Computed values

TaAl2 (P6/mmm) by GGA-PBEsol (remark: without LO-TO splitting) -> highest zone-center phonon 381 cm-1
N (P63/mmc), +1.5% uniaxial strain along [11-20] by rev-vdW-DF2 (remark: without LO-TO splitting) -> highest zone-center phonon 2366 cm-1 [lab value: unstrained N2 (Pa-3): highest zone-centre phonon 2328 cm⁻¹ (Raman)]
monoclinic InGaS2Se (Cm, monoclinic), +2.25% biaxial strain in the (001) plane, other dimensions held by HSE (remark: without LO-TO splitting) -> highest zone-center phonon 324 cm-1
hexagonal molybdenum phosphide by PET-OMAD-S (machine-learned potential) (remark: without LO-TO splitting) -> highest zone-center phonon 401 cm-1 [lab value: highest zone-centre phonon 409 cm⁻¹ (single crystal, Raman at room temperature)]
orthorhombic ZrAl2Si (Cmcm, orthorhombic) by HSE (remark: without LO-TO splitting) -> highest zone-center phonon 386 cm-1
monoclinic NaAl2S3I (Cm, monoclinic) by GGA-PBEsol (remark: without LO-TO splitting) -> highest zone-center phonon 478 cm-1
orthorhombic Rh5Sn3 (Cmmm, orthorhombic) by HSE (remark: without LO-TO splitting) -> highest zone-center phonon 258 cm-1
MAX-phase V2GaC, +3.6% uniaxial strain along [11-20] by r²SCAN (remark: without LO-TO splitting) -> highest zone-center phonon 705 cm-1
tetragonal CdAgPt2In2 (P-4m2, tetragonal) by HSE (remark: without LO-TO splitting) -> highest zone-center phonon 160 cm-1
Mo2ZrN (Cmmm), on the lattice of Hf2ZrN by HSE (remark: without LO-TO splitting) -> highest zone-center phonon 421 cm-1
Hg3ZnS4 (R3m) by Stillinger-Weber (force field) (remark: without LO-TO splitting) -> highest zone-center phonon 443 cm-1
TiAu4 (I4/m) by r²SCAN (remark: without LO-TO splitting) -> highest zone-center phonon 202 cm-1
Sn3SeS5 (P3m1), +1.5% biaxial strain in the (0001) plane, other dimensions held by PET-MAD-S 1.6+D3(BJ) (machine-learned potential) (remark: without LO-TO splitting) -> highest zone-center phonon 355 cm-1
YAuOS (R-3m) by SevenNet-l3i5 (machine-learned potential) (remark: without LO-TO splitting) -> highest zone-center phonon 442 cm-1
rhombohedral Sc6CoO12 (R-3, rhombohedral) by r²SCAN (remark: without LO-TO splitting) -> highest zone-center phonon 682 cm-1
orthorhombic InAlBi2 (Pmmn, orthorhombic) by HSE (remark: without LO-TO splitting) -> highest zone-center phonon 200 cm-1